DFT results

Within HSE06@PBE, ordered Hf0.5Zr0.5GeO4 (C2/m) (+0.5% [010] uniaxial strain) is found to have a calculated smallest direct gap of 3.118 eV.
CuAu-ordered Al0.5In0.5As (P-4m2) (+0.8% [110] uniaxial strain) was studied in GW (G0W0 from PBE), where its calculated smallest direct gap equals 1.158 eV.
In the lab, unstrained CsCl (Pm-3m) shows a band gap of 8.3 eV. Within HSE06@PBE, B1 CsCl (biaxial ε∥ = -1%, (001) plane) is found to have a calculated smallest direct gap of 6.394 eV.
Y2GaN3 (P-3m1) (at 10 GPa) was studied in HSE06@PBE, where its calculated smallest direct gap equals 2.891 eV.
Within GW (G0W0 from PBE), Li2O (Fm-3m) (-2% biaxial strain in the (111) plane) is found to have a calculated smallest direct gap of 8.120 eV.
spinel Ge3N4 (+1% [110] uniaxial strain) was studied in DFT (LDA), where its calculated smallest direct gap equals 1.775 eV.
Within DFT-PBEsol, ordered TiSi0.5Ge0.5O4 (Immm) ((001) plane strained biaxially by +1.5%, remaining dimensions unchanged) is found to have a calculated smallest direct gap of 1.098 eV.
Within DFT-PBE, an isolated sheet of SnSe2 (tin selenide) (cell parameters taken from SnS2) is found to have a calculated smallest direct gap of 1.058 eV.
In2AlAsSb2 (P3m1) (pressurized to 2 GPa) was studied in DFT-HSE06, where its calculated smallest direct gap equals 0.166 eV.
Within DFT-HSE06, cubic perovskite CsCdF3 (Pm-3m) is found to have a calculated smallest direct gap of 6.342 eV.
mullite-type Bi2Al4O9 was studied in HSE06@PBE, where its calculated smallest direct gap equals 3.986 eV.
Li2TaSbO6 (R-3) was studied in HSE06@PBE, where its calculated smallest direct gap equals 5.324 eV.